DFT results

orthorhombic RbTaS3 (No. 33) was studied in r2SCAN meta-GGA, where its density equals 4.10 g/cm³ and its cohesive energy equals 4.85 eV/atom.

Within r²SCAN+rVV10, tetragonal Nd2Th2Si3S (No. 123) is found to have a volume of 26.6 Å³/atom.

Fe2(OH)2F4·3H2O (C2) was studied in r²SCAN+U+rVV10, where its density equals 2.69 g/cm³ and its energy above competing phases equals 24 meV/atom.

orthorhombic Cs2Co2O5 (No. 36) was studied in r²SCAN+U, where its energy of formation equals -1.22 eV/atom.

SrBe(CN2)2 (I-42d) was studied in r2SCAN meta-GGA, where its density equals 2.99 g/cm³, its energy above competing phases equals -3 meV/atom and its cohesive energy equals 5.79 eV/atom.

SnSb2 (P-3m1) was studied in r2SCAN meta-GGA, where its volume equals 29.0 Å³/atom.

Within r2SCAN meta-GGA, monoclinic Na2HfSe3 (No. 12) is found to have a density of 5.39 g/cm³, an energy above competing phases of -125 meV/atom and a cohesive energy of 4.22 eV/atom.

Within r²SCAN+rVV10, monoclinic ZrICl (No. 11) is found to have a net moment of 0.00 μB/atom.

Within r2SCAN meta-GGA, Na3BiCdO5 (P-1) is found to have an energy of formation of -1.50 eV/atom.

rhombohedral magnesium carbodiimide (No. 166) was studied in r2SCAN meta-GGA, where its volume equals 10.9 Å³/atom.

orthorhombic RhPSe (No. 29) was studied in DFT (PBE), where its net moment equals 0.00 μB/atom.

Within the learned potential PET-MAD, at its own relaxed structure and not DFT's, SrAlSbTe4 (P1) is found to have a volume in a learned potential, at its own relaxed structure of 39.47 Å³ per atom, a formation energy in a learned potential, at its own relaxed structures of -0.753 eV per atom and an energy above rivals in a learned potential, at its own relaxed structures of 117 meV per atom.

Within r2SCAN meta-GGA, tetragonal lithium hexafluorophosphate (No. 102) is found to have a volume of 10.7 Å³/atom.

Within r2SCAN meta-GGA, hexagonal CeCo3B2 (No. 191) is found to have a volume of 11.0 Å³/atom. As measured, it has a volume of 11.23 Å³/atom (diffraction).

Within r2SCAN meta-GGA, monoclinic Tb7OsPt (No. 9) is found to have a density of 9.82 g/cm³, an energy above competing phases of 13 meV/atom and a states at Fermi level of 0.94 per eV per atom.

orthorhombic HgAuSBr (No. 51) was studied in HSE06+D3, where its calculated band gap equals 1.57 eV.